{"formula": "tetragonal K2HgO2", "sg": "I4/mmm, no. 139", "xc": "PBEsol", "calculated smallest direct gap [eV]": 2.189}
{"formula": "rock-salt RbH", "sg": "Fm-3m", "case": "-2% biaxial strain in the (001) plane", "xc": "MACE-MPA-0 (machine-learned potential)", "V/N [A^3/atom]": 26.1, "experimental value": "unstrained RbH (Fm-3m): volume = 27.50 Å³/atom (diffraction)"}